Computed values

Compound  Symmetry  System  Method  Volume per atom [Å³ per atom]  lab value
orthorhombic Co3Ag2B2  Pbam  -  PBE  10.8  -
cubic Co2NiSn  F-43m  -  PBEsol  12.6  -
monoclinic VW2Ge3Si3  Cm  -4.5% (001) biaxial strain  PBEsol  12.9  -
tetragonal FePt3  P4/mmm  -  EAM (force field)  13.9  FePt3 (Pm-3m): volume = 14.42 Å³/atom (diffraction)